First-principles data

When GaN2Sc (space group R3m, #160) is calculated with B3PW91, the computed smallest direct gap is 3.694 eV.
We ran PBEsol on SrCaTe2 (space group R-3m) and found that its volume is 33.5 Å³ per atom.
When HISTl2 (space group P4mm, #99) is calculated with r²SCAN, the hole mass (harmonic mean over directions) is 0.442 m_e.
We ran GFN1-xTB (tight binding) on Al2GaInP3Sb (space group Cm, #8) and found that its volume is 23.4 Å³ per atom.
Experiment gives unstrained WB (I41/amd) a volume of 10.27 Å³/atom (diffraction). When beta-WB (space group Cmcm) (-0.5% uniaxial strain along [001]) is calculated with HSE06, the volume is 10.3 Å³ per atom.
When Li8PoTe3 (space group Pm-3m) is calculated with PET-MAD-S 1.6 (machine-learned potential), the volume is 23.4 Å³ per atom.
We ran PBEsol on vanadium monoboride (VB) (space group Cmcm, #63) (in the unit cell of TiB) and found that its density of states within about 0.2 eV of the Fermi level is 0.390 states/eV per atom and its mean Fermi velocity is 3.350 10⁵ m/s.
We ran PBEsol on AuGaLa4 (space group P4/mmm, #123) (remark: without LO-TO splitting) and found that its top optical phonon is 133 cm⁻¹.
When Ge5Pb4Si (space group Cm, #8) is calculated with PBEsol, the volume is 28.9 Å³ per atom.
When Cr2In (space group I4/mmm, #139) is calculated with r²SCAN, the density is 8.434 g/cm³, the mean distance to the nearest neighbour is 2.528 Å, the lattice constant a is 3.020 Å, the lattice constant c is 9.445 Å and the mean distance from the In site to its 14 nearest neighbours is 2.883 Å.
We ran PBE0 on LiVOsGe (space group F-43m) and found that its computed smallest direct gap is 2.233 eV.
When ScInAl2N4 (space group Cm) is calculated with HSE06, the lattice constant a is 10.09 Å, the lattice constant b is 3.056 Å, the lattice constant c is 5.349 Å, the density is 5.516 g/cm³, the mean distance to the nearest neighbour is 2.090 Å and the β of the conventional cell is 100.1 °.